First-principles data

We ran DFT (r2SCAN) on a (110) film of Pb3SnSe4 (about 12 Å thick ({100} on the underlying cubic axes), with Cd for the outermost Sn) and found that its conduction band minimum below the vacuum level is 3.46 eV. We ran r2SCAN+rVV10 on Sb at the Bi position (3-fold site) in Bi2 O1 S2 (space group No. 36) (1 in every 12 substituted) and found that its computed widest band gap in the vicinity of the Fermi level is 1.664 eV and its computed energy of the lowest unoccupied state relative to the highest occupied state is 1.664 eV. In experiments on Bi2 O1 S2 (P4/nmm), the optical gap is 0.99 eV (from a Tauc plot that assumes a direct transition, at an unstated temperature, by diffuse reflectance, on a powder). When the neutral N vacancy (site 5 of 5) in C1 N5 Ta2 W4 (space group No. 156) (48-atom supercell, referenced to the pure elements) is calculated with optB88-vdW (remark: doubtful: it includes the strain energy of another functional's geometry), the E_f is 3.79 eV. We ran OFR2 on RbZnAuTe2 (rubidium zinc gold telluride) (space group No. 67) (remark: doubtful: it includes the strain energy of another functional's geometry) and found that its formation enthalpy is -0.57 eV/atom. When Cu2ZnTiS4 (space group Pmn21) is calculated with hybrid DFT (HSE06), the average volume per atom is 19.2 Å³/atom. When a two-dimensional crystal of Cl3 I1 N1 V1 (space group No. 2) (1L) is calculated with rVV10, the cleavage energy E_cl is 0.26 J/m^2. When a two-dimensional crystal of RhBr3 (rhodium bromide) (space group No. 12) (4-layer) is calculated with HSE06+D3, the conduction band minimum below the vacuum level is 4.36 eV. When the (100) surface of KLi2SbSe4 (space group I-42m) (7.0 Å film) is calculated with DFT-PBEsol, the computed E_g (direct) is 1.660 eV. We ran DFT-PBEsol on a thin (110)-oriented layer of CaHg intermetallic (film thickness ~10 Å) and found that its electronic DOS in a window of about ±0.2 eV centered on the Fermi energy is 0.752 states/eV per atom. When a (110) slab of WMo2Co2 intermetallic (space group No. 107) (10.9 Å thin film) is calculated with DFT-PBEsol (remark: doubtful), the surface energy is 2.78 J/m^2. When the neutral Hg vacancy in Cs2K2HgAs2 (cesium potassium mercury arsenide) (space group No. 166) (28-atom supercell, referenced to the pure elements) is calculated with r2SCAN+rVV10, the E_f is 1.64 eV. When CmCl3 (space group No. 176) is calculated with DFT (r2SCAN), the bulk modulus B_0 is 41 GPa.